Calculations on LaNi2Si2 in I4/mmm with PBE yield a volume of 16 Å³ per atom.
With PBEsol, we obtain for SrCaNi<sub>4</sub>As<sub>4</sub> in C2/m an energy of formation of -0.7 eV per atom.
Calculations on SnBiSbS<sub>4</sub> in R3m with LDA yield an energy of formation of -0.5 eV per atom.
With GW (G0W0 from PBE), we obtain for ScGe2SbTe5 in P3m1 (+1% uniaxial strain along [11-20]) (remark: doubtful: the k-points may have missed a band edge, or a crossing of bands) a computed band gap of 0.5 eV.
With PBE, we obtain for SnGe in Imm2 (+1% biaxial strain in the (010) plane) a volume of 30 Å³ per atom.
With SCAN, we obtain for TiReS3Se in P3m1 (at 6 GPa) a density of states within about 0.2 eV of the Fermi level of 0.690 states/eV per atom.
Calculations on KNa2PS4 in I-42m with PBEsol yield a volume of 25 Å³ per atom.
Calculations on BiSbTe<sub>3</sub> in Cc with PET-MAD-S 1.6 (machine-learned potential) yield a volume of 35 Å³ per atom.
Calculations on In<sub>3</sub>AlSbAs<sub>3</sub> in Pmm2 with PET-MAD-S 1.6 (machine-learned potential) (remark: without LO-TO splitting) yield a top optical phonon of 322 cm⁻¹.
Calculations on bismuth antimonate in Cmmm (+0.8% uniaxial strain along [010]) with GW (G0W0 from PBE) yield a computed band gap of 1.7 eV.
With r²SCAN, we obtain for Mg<sub>2</sub>CdZn<sub>5</sub>O<sub>8</sub> in Cm (+1% biaxial strain in the (001) plane) a mean electron mass of 0.24 electron masses.
Calculations on rhombohedral bismuth with PBE yield a volume of 37 Å³ per atom. Measurements on it find a volume of 35.07 Å³/atom (78 K, diffraction).
Calculations on orthorhombic chromium monoboride (+1.6% biaxial strain in the (001) plane) with PBEsol yield a volume of 8 Å³ per atom. Measurements on unstrained CrB (Cmcm) find a volume of 8.50 Å³/atom (diffraction).
Calculations on BeGeBi<sub>2</sub> in P3m1 with PBEsol yield a density of 7.539 g/cm³, a mean distance to the nearest neighbour of 2.580 Å, a lattice constant a of 4.260 Å, a lattice constant c of 7.003 Å and a mean distance from the Bi site to its 4 nearest neighbours of 2.638 Å.
With LDA (VWN), we obtain for SrMg in Pm-3m (on the lattice of SrCd) a density of states within about 0.2 eV of the Fermi level of 0.759 states/eV per atom and a mean Fermi velocity of 4.859 10⁵ m/s.
With r²SCAN, we obtain for ZrNiSi<sub>2</sub> in Pmc2<sub>1</sub> (+1.5% biaxial strain in the (100) plane) a volume of 15 Å³ per atom.
With PET-OMat-S (machine-learned potential), we obtain for Sc<sub>4</sub>InAl<sub>2</sub>N<sub>7</sub> in R3m a volume of 11 Å³ per atom.
Calculations on cubic CsPbBr3 in Pm-3m with HSE06 yield a computed smallest direct gap of 2.116 eV.
With PBE, we obtain for InAlPSb in P3m1 (-3% biaxial strain in the (11-20) plane) a lattice constant a of 4.187 Å, a lattice constant c of 6.924 Å, a density of 4.529 g/cm³, a mean distance to the nearest neighbour of 2.532 Å, a shortest distance from Al to its first shell of neighbours of 2.471 Å and a longest distance from Al to its first shell of neighbours of 2.643 Å.
With PBE, we obtain for Cs<sub>2</sub>SrSnCl<sub>6</sub> in P4/mmm a computed smallest direct gap of 1.792 eV.
Calculations on NiSnO3 in R-3 with r²SCAN0 yield a computed band gap of 4.6 eV.
With HSE06, we obtain for TlAlPAs in P3m1 a computed band gap of 0.2 eV.
Calculations on TaSnSe<sub>3</sub>Te in P3m1 with rVV10 yield a density of 6.960 g/cm³, a mean distance to the nearest neighbour of 2.797 Å, a lattice constant a of 3.604 Å, a lattice constant c of 14.09 Å and a mean distance from the Sn site to its 6 nearest neighbours of 3.049 Å.
With PBE, we obtain for a nanosheet of SnSeTe a density of states within about 0.2 eV of the Fermi level of 0.732 states/eV per atom.
Calculations on BiSbAs<sub>2</sub>O<sub>10</sub> in P-1 (-2% biaxial strain in the (100) plane) with PBE yield a mean electron mass of 0.62 electron masses.
With PBEsol, we obtain for gamma-triphosphorus pentanitride in Imm2 (-1.2% biaxial strain in the (001) plane) a volume of 9 Å³ per atom. In the lab, unstrained P3N5 (Imm2) shows a volume of 9.25 Å³/atom (diffraction).
Calculations on MgZnZr<sub>2</sub>O<sub>6</sub> in Cm with PBEsol yield a volume of 11 Å³ per atom.
With PBE, we obtain for A15 Mo<sub>3</sub>Ga in Pm-3n (at 4.5 GPa) a density of states within about 0.2 eV of the Fermi level of 0.459 states/eV per atom.
With PBEsol, we obtain for lanthanum yttrium oxide in P-3m1 (-3% biaxial strain in the (0001) plane) a lattice constant a of 3.663 Å, a lattice constant c of 12.25 Å, a density of 6.434 g/cm³, a mean distance to the nearest neighbour of 2.293 Å, a shortest distance from O to its first shell of neighbours of 2.196 Å and a longest distance from O to its first shell of neighbours of 3.167 Å.
Calculations on MgZnO2 in R3m with rigid-ion Morse (force field) yield an energy relative to the P3m1 order with 17% unlike pairs of -0.248 meV/atom.
Calculations on SnSi<sub>2</sub>O<sub>6</sub> in C2 with rigid-ion Morse (force field) yield a volume of 15 Å³ per atom.
With PBEsol, we obtain for Si<sub>3</sub>C<sub>2</sub>Ge in Imm2 (+1.6% uniaxial strain along [100]) a density of states within about 0.2 eV of the Fermi level of 0.129 states/eV per atom and a uniaxial stress, positive in tension of 3.289 GPa.